- C7H10N2O2 (P-1): r2SCAN+D3(BJ) cell parameter a 5.921 angstrom, unit-cell edge length b 6.068 angstrom, unit-cell parameter c 10.71 angstrom, mass per unit volume 1.481 g/cm^3, ⟨dNN⟩ 1.121 angstrom, distance from carbon to the closest atom in its first coordination shell 1.085 angstrom
- PuAl3 (R-3m): DFT-PBEsol (remark: not the ground state) cell parameter a 6.055 angstrom, unit-cell parameter c 21.25 angstrom, mass per unit volume 7.202 g/cm^3, ⟨dNN⟩ 2.886 angstrom, distance from plutonium to the closest atom in its first coordination shell 2.961 angstrom, maximum distance from Pu to its first-shell neighbors 3.030 angstrom; vs experiment: PuAl3 (hexagonal, P63/mmc): density 6.894 g/cm³ (form stable below 1188 K, X-ray density)
- CH3F2NOS (P-1), under biaxial strain of +2% in the (100) plane: HSE06+D3 cell parameter a 5.059 angstrom, unit-cell edge length b 6.366 angstrom, unit-cell parameter c 7.150 angstrom, mass per unit volume 1.808 g/cm^3, ⟨dNN⟩ 1.302 angstrom, distance from nitrogen to the closest atom in its first coordination shell 1.447 angstrom; vs experiment: CH3F2NOS (P-1): a = 5.22, b = 6.383, c = 7.041 Å (single crystal, 140 K, single-crystal X-ray diffraction, on the paper's own axes)
- ordered In0.375Ga0.625Se0.625S0.375 (P3m1), under biaxial strain of +0.75% in the (0001) plane: r2SCAN+D3(BJ) cell parameter a 3.819 angstrom, unit-cell parameter c 32.15 angstrom, mass per unit volume 4.843 g/cm^3, ⟨dNN⟩ 2.483 angstrom, distance from indium to the closest atom in its first coordination shell 2.509 angstrom, maximum distance from In to its first-shell neighbors 2.787 angstrom